Simulation summary

Ru2AlSi in P4/mmm, No. 123, (1,1) superlattice by PBE → volume 13.1 Å^3/atom
HgZn2SeTe2 in I-4m2, No. 119 by LDA → volume 26.9 Å^3/atom
Ni3Hf2S2 in R-3m, No. 166 by PET-OMat-S (machine-learned potential) → volume 14.7 Å^3/atom
CsCl-type AuZn, 20 GPa by r2SCAN → volume 14.0 Å^3/atom [experiment: AuZn (Pm-3m) at ambient pressure: volume = 16.23 Å³/atom (diffraction)]